Compound	Symmetry	System	Functional	Average volume per atom [Å³/atom]	expt.
TaCu16P15N32	I-4	-	r²SCANh	9.7	-
OsV3Ta2	R-3m	-	r2SCAN meta-GGA	15.1	-
XeF7I	I4/m	-	r²SCAN+rVV10	16.5	-
TaLuPb2O6	Fm-3m	-	HSE06 hybrid DFT	14.3	-
VAg3O4	C2/c	-	HSE06 hybrid DFT	15.4	volume 14.58 Å³/atom (100 K, diffraction)
Al2MgS4	P-3m1	-	r²SCAN+rVV10	20.5	Al2MgS4 (Pnma): volume 19.10 Å³/atom (diffraction)
chalcopyrite SnMgSb2	-	-	r2SCAN meta-GGA	34.8	-
K2TeO4	I4/mmm	no spin	r2SCAN meta-GGA	14.9	K2TeO4 (Pnma): volume 18.52 Å³/atom (diffraction)
AlBiSe3	Ama2	-	r²SCAN+rVV10	29.2	-
Cu3KTe2	C2/m	-	r²SCAN+rVV10	22.8	volume 23.66 Å³/atom (diffraction)
Sn7ZrBa16O32	C2/m	-	r²SCANh	16.4	-
Ta2Hf3Ge3	P6_3/mcm	-	r2SCAN meta-GGA	18.0	-
CrMn3Se6	R-3	-	r2SCAN meta-GGA	21.1	-
CdLaPO	R-3m	-	HSE06 hybrid DFT	20.3	-
Ga2Sr3	C2/m	-	r²SCAN+rVV10	34.7	-
Pd4La3Ge4	Immm	-	r2SCAN meta-GGA	21.4	-
Pd2Ca2Si	Fdd2	-	r2SCAN meta-GGA	21.0	-
FeVO4	Cc	-	r2SCAN meta-GGA	10.3	FeVO4 (Cmcm): volume 11.86 Å³/atom (diffraction)
Bi3TlCs4	P2_1/c	-	r²SCAN+rVV10	45.7	-
Ag24Sb7AsS32	Cm	-	r²SCANh	24.0	-
LaCoNi4	Cmmm	-	r2SCAN meta-GGA	14.2	-
NbTi3KO9	Pmn2_1	-	r2SCAN meta-GGA	12.9	-
Mg8Hg3MoS12	P1	-	r2SCAN meta-GGA	23.4	-
TiCa2O4	Fd-3m	-	r2SCAN meta-GGA	13.4	-
KGaTe2	Fdd2	-	r²SCAN+rVV10	35.5	-
Ti3GaN2	P6_3/mmc	-	DFT (PBEsol)	11.6	-
Co6Fe5Mn	Immm	-	r2SCAN meta-GGA	11.5	-
CuSr8Ba7O16	C2/m	-	r²SCAN0	18.3	-
SnK2As2	Ibam	-	r²SCAN+rVV10	33.1	-
Cd2SiTe4	I-4	-	r2SCAN meta-GGA	33.2	-
Sc5O7	C2/m	-	r²SCAN+rVV10	12.2	-
SbB15Se16	Cm	no spin	r²SCAN+D4	17.3	-